Simulation summary

| compound | symmetry | method | energy of formation [eV/atom] | expt. |
|---|---|---|---|---|
| Ni3Pd13 | Amm2, No. 38 | r²SCAN | 0.00 | - |
| Zn2InGaO5 | Cm | r²SCAN | -1.81 | - |
| InTi2Br8 | C2/m, No. 12 | r²SCAN+U+rVV10 | -1.12 | - |
| Zr5Mo | P4/mmm, No. 123 | r²SCAN | 0.06 | - |
| Co2RuIr | I-4m2 | r²SCAN | 0.12 | - |
| MnAl3 | I4/mmm, No. 139 | r²SCAN | -0.22 | MnAl3 (phase not stated): formation enthalpy = -15.3 kcal/mol (298 K) |
| FeIr | I41/amd, No. 141 | r²SCAN | -0.10 | - |
| Y6CoZn5 | Immm, No. 71 | r²SCAN | -0.34 | - |
| Na4Ca2SiP4 | Cc, No. 9 | r²SCAN | -0.85 | - |
| La3Ir2Pt2Si4 | Immm, No. 71 | r²SCAN | -1.21 | - |
| Ca2Ga3Al5 | Ibam | r²SCAN | -0.34 | - |
| SrLaBi2S6 | P21/c, No. 14 | r²SCAN+rVV10 | -1.39 | - |
| Rb2CeCl8 | C2/m, No. 12 | r²SCAN+rVV10 | -1.93 | - |
| Mg3Cu4 | I4/mmm, No. 139 | r²SCAN | -0.03 | - |
| Sr3Cu2Al2 | Pbcm, No. 57 | r²SCAN | -0.14 | - |
| AcAgS2 | P21/c, No. 14 | r²SCAN | -1.68 | - |
| Ce6Am4O19 | Cm, No. 8 | r²SCAN | -3.51 | - |
| CdGaCl4 | P-1, No. 2 | r²SCAN+rVV10 | -1.29 | - |
| Y2Cu3Zn5 | P-4m2, No. 115 | r²SCAN | -0.28 | - |
| Rb3Na(SeO3)2 | P-3m1, No. 164 | r²SCAN | -1.58 | - |
| MoSnSb | Fddd, No. 70 | r²SCAN | 0.11 | - |
| LaNi4Al | Cmmm, No. 65 | r²SCAN | -0.42 | LaNi4Al (alloy, P6/mmm): formation enthalpy = -283.2 kJ/mol (298.15 K, solution calorimetry in HCl) |
| ZrPd3Au4 | Immm, No. 71 | r²SCAN | -0.45 | - |
| C6H6NO5P | Fdd2 | r²SCAN+rVV10 | -0.73 | - |
| Ba3In3Ga8 | Immm, No. 71 | r²SCAN | -0.43 | - |
| Li3V2F8 | P21/c, No. 14 | r²SCAN+U | -3.13 | - |
| YMg2Ge2 | I4/mmm, No. 139 | r²SCAN | -0.50 | - |
| RbMnAuCl6 | C2, No. 5 | r²SCAN+U+rVV10 | -1.19 | - |
| PdC10N2H10I2 | C2/m, No. 12 | r²SCAN+rVV10 | -0.05 | - |
| C9H7FO | P-1 | r²SCAN+rVV10 | -0.24 | - |
| ThReI | R-3m, No. 166 | r²SCAN+rVV10 | -0.73 | - |
| Mn4CoGaN2 | P-6m2 | r²SCAN | -0.32 | - |